Compound, Symmetry, System, Theory, Remark, Result, measured
tetragonal ZrWCoSi2, I-4m2, under biaxial strain of +3% in the (110) plane, r²SCAN+rVV10, -, net spin moment 0.47 μ_B/atom, -
monoclinic Sc6As2PS3, C2/m, -, HSE06, without LO-TO splitting, maximum zone-center phonon frequency (no LO-TO splitting) 346 cm-1, -
rhombohedral Au2AgZn4, R-3m, -, rev-vdW-DF2, doubtful: it includes the strain energy of another functional's geometry, enthalpy of formation -0.15 eV per atom, -
monoclinic Ir2Rh2Cu, Cm, -, PBEsol, -, cell volume per atom 13.4 Å3/atom, -
cubic CaCu4In, F-43m, -, MS-PBEl, -, DOS within ~0.2 eV of EF 0.474 states/eV per atom, -
hexagonal Nb6RuAlC4, P-6m2, -, PET-MAD-S 1.6 (machine-learned potential), -, cell volume per atom 13.3 Å3/atom, -
V3Cu, Cmmm, -, PET-OMAD-S (machine-learned potential), -, bulk modulus B 172 GPa, -
rhombohedral CsIO3, R3m, -, vdW-DF3-opt2, -, cell volume per atom 19.7 Å3/atom, "volume 20.37 Å³/atom (296 K, diffraction)"
Rb2InAlS4, P2/m, -, optPBE-vdW, -, cell volume per atom 24.2 Å3/atom, -
AlInGa2As3Sb, Amm2, +4.5% biaxial strain in the (001) plane, HSE06, -, computed band gap Eg 0.26 eV, -
monoclinic ZrMo2O8, C2/c, uniaxial strain ∥ [001]: -0.75%, PBEsol, without LO-TO splitting, maximum zone-center phonon frequency (no LO-TO splitting) 1003 cm-1, -
rhombohedral CsTlO2, R3m, -, PET-OMAD-S (machine-learned potential), -, c44 13.57 GPa; ν_VRH 0.365; polycrystalline P-wave velocity 3.508 km/s; transverse wave speed cT in a polycrystalline solid 1.617 km/s; ΘD (elastic) 207.1 K, -